{"formula": "Ca2PbBr6", "sg": "C2/m, No. 12", "case": "+2.4% (001) biaxial strain, out-of-plane dimension fixed", "xc": "HSE06+D3(BJ)", "softest optical mode frequency at q = 0 (negative if unstable) [1/cm]": 13.34}
{"formula": "InB3As4", "sg": "Cm, No. 8", "xc": "PBEsol", "softest optical mode frequency at q = 0 (negative if unstable) [1/cm]": 40.50}
{"formula": "In5PAs3Sb", "sg": "R3m", "xc": "PBEsol", "compression modulus [GPa]": 54}
{"formula": "magnesium thiogallate", "sg": "P-42m, No. 111", "xc": "r2SCAN", "me* [m_e]": 0.25}
{"formula": "PbCd5Te5S", "sg": "R3, No. 146", "xc": "r2SCAN", "elastic stiffness coefficient c33 [GPa]": 56.10, "elastic stiffness coefficient c44 [GPa]": 10.65, "highest phonon frequency at q = 0 for the cell used in the calculation [1/cm]": 255.5, "mixing enthalpy with respect to R3 PbCd5S6 and R3 PbCd5Te6 [meV per atom]": 19.42, "Poisson's ratio (Hill)": 0.379, "vL (polycrystal) [km/s]": 2.922}
{"formula": "ScMnNiPt", "sg": "F-43m", "xc": "LDA", "mean density of states in a window of roughly ±0.2 eV centred on EF [states/eV per atom]": 0.749, "⟨vF⟩ [10⁵ m/s]": 4.002, "spin polarisation in the vicinity of the Fermi level [%]": -25.17, "largest single-site spin moment (m_max) [Bohr magnetons]": 3.513}
{"formula": "Ru2NiPtO8", "sg": "Immm, No. 71", "xc": "r2SCAN", "V/N [A^3/atom]": 10.3}
{"formula": "CdIn2SiAs2P2", "sg": "Fmm2, No. 42", "xc": "LDA", "ΔEf [eV per atom]": -0.17}
{"formula": "BaScSiF", "sg": "P4/nmm", "case": "-0.75% biaxial strain in the (100) plane", "xc": "GW (G0W0 from r2SCAN)", "calculated energy gap [eV]": 1.70}
{"formula": "copper metasilicate", "sg": "Pmma, No. 51", "case": "+3% uniaxial deformation along [010], cell otherwise fixed", "xc": "r2SCAN+D3(BJ)", "remark": "not the ground state; without LO-TO splitting", "top zone-centre optical mode [1/cm]": 1085}
{"formula": "Y2CBr2", "sg": "R-3m, No. 166", "xc": "rVV10", "softest optical mode frequency at q = 0 (negative if unstable) [1/cm]": 76.49}
{"formula": "tin disulfide", "sg": "R-3m, No. 166", "xc": "mTASK", "calculated energy gap [eV]": 2.01, "experimental value": "SnS2 (2H polytype, hexagonal layered, P-3m1): band gap = 2.25 eV (single crystal, 300 K, FTIR optical absorption)"}
{"formula": "MgTe", "sg": "Fm-3m", "case": "+1% biaxial strain in the (001) plane", "xc": "r2SCAN", "density ρ [g/cm^3]": 4.737, "average nearest-neighbor distance [Å]": 2.955, "smallest first-neighbour distance of magnesium [Å]": 2.955, "largest Mg–ligand distance in the first coordination shell [Å]": 3.002, "out-of-plane strain normal to (001) [%]": -0.576, "experimental value": "unstrained MgTe (wurtzite, P63mc): density = 3.85 g/cm³"}
{"formula": "AuCu2SbS4", "sg": "I-42m, No. 121", "xc": "PET-MAD-S 1.6 (machine-learned potential)", "softest optical mode frequency at q = 0 (negative if unstable) [1/cm]": -32.88}
{"formula": "TiTa2Nb2", "sg": "C2/m, No. 12", "xc": "LDA", "ΔEf [eV per atom]": 0.01}
{"formula": "AgAlSnS4", "sg": "I-4, No. 82", "xc": "PBEsol", "me* [m_e]": 0.24}